formula, space group, system, theory, remark, result, experiment
BaSr2MgTe4, Cmmm, P2/m order with 62% unlike pairs, r2SCAN, -, cell volume per atom 36.2 Å³/atom, -
trigonal Zn5CaAs4, P-3m1, -, PBEsol, -, cell volume per atom 19.2 Å³/atom, -
TlSbF6, R-3m, started as C2/m, r2SCAN, -, formation energy per atom -2.50 eV per atom, -
hexagonal PdMgO3, P6_3/mmc, -, PBEsol, -, "lowest optical-branch frequency at the BZ center (negative for an imaginary mode) -129.8 1/cm; orientationally averaged electronic relative permittivity εr,∞ 4.317; directionally averaged long-wavelength refractive index 2.078", -
monoclinic C3Cl3N3, C2/c, at 4 GPa, rMS-RPBEl, -, computed electronic band gap 3.78 eV, -
rhombohedral CuKRb2Cs2Sb2, R-3m, -1% biaxial strain in the (10-10) plane, HSE06, -, computed electronic band gap 1.37 eV, -
cubic Cr5CuSe8, F-43m, +1.2% biaxial strain in the (001) plane, WC, -, magnetic moment 1.07 μB per atom, -
double perovskite UMgBa2O6, -, -, PBEsol, -, low-frequency dielectric constant 21.5, -
monoclinic Ga2Ni4ZrHf3Sb2, C2, -1.2% uniaxial strain along [001], PBEsol, -, computed electronic band gap 0.44 eV, -
V4CdO10, Amm2, +1.5% uniaxial strain along [001], PBEsol+DMFT, -, highest long-lived on-site d-electron moment in the paramagnetic (PM) phase 1.021 μB; largest instantaneous d-shell moment m_inst 1.623 μB, -
IrPt5, C2/m, at 8 GPa, HSE12, -, cell volume per atom 14.5 Å³/atom, -
trigonal InPbCsCl6, P312, -0.75% biaxial strain in the (0001) plane, PBEsol, -, computed electronic band gap 3.32 eV, -
tetragonal Al6CuPt, P4/mmm, at 12 GPa, PBEsol, -, D(E) averaged from about 0.2 eV below to about 0.2 eV above EF 0.345 states/eV per atom, -
orthorhombic CuTa9, Cmmm, on the lattice of V9Cu, GAM, -, D(E) averaged from about 0.2 eV below to about 0.2 eV above EF 0.869 states/eV per atom, -
orthorhombic MoV2O8, Cmm2, +0.75% uniaxial strain along [100], GLLB-SC, -, computed electronic band gap 2.19 eV, -
orthorhombic Ni4VHfSi4, Cmmm, -, MACE-MPA-0 (machine-learned potential), -, lowest optical-branch frequency at the BZ center (negative for an imaginary mode) 73.17 1/cm, -
cubic Nb4NaK3O12, Im-3m, -, r2SCAN+rVV10, doubtful, directionally averaged hole effective mass (harmonic mean) 1.481 m_e, -
orthorhombic NiPt5Ge3, Amm2, -, r2SCAN, -, cell volume per atom 14.9 Å³/atom, -
monoclinic C10H4Bi2S2, P2_1/c, -, r2SCAN+D4, -, formation energy per atom 0.36 eV per atom, -
orthorhombic C5H5BrClN, Pca2_1, -, rVV10, -, cell volume per atom 12.3 Å³/atom, "volume 12.89 Å³/atom (297 K, diffraction)"
triclinic Zn2Cd2MgO5, P1, -, SevenNet-0 (machine-learned potential), -, Voigt–Reuss–Hill shear modulus 30.70 GPa; VRH-averaged elastic modulus E 84.20 GPa; Poisson's ratio from the Hill-averaged bulk and shear moduli 0.371; aggregate compressional wave velocity VP 5.260 km s⁻¹; polycrystalline transverse sound velocity 2.378 km s⁻¹; elastic-constant Debye temperature TD 330.7 K, -
cubic AlCo2Mo, Fm-3m, -, PBEsol, -, bulk modulus 218 GPa, -
hexagonal Zr3YN4, P6_3/mmc, -, PBEsol, -, C33 431.8 GPa; C44 164.0 GPa; Poisson's ratio from the Hill-averaged bulk and shear moduli 0.238; aggregate compressional wave velocity VP 7.919 km s⁻¹; polycrystalline transverse sound velocity 4.644 km s⁻¹; elastic-constant Debye temperature TD 664.0 K, -
orthorhombic SnCd2MgO4, Imm2, -, HSE06, -, computed electronic band gap 0.54 eV, -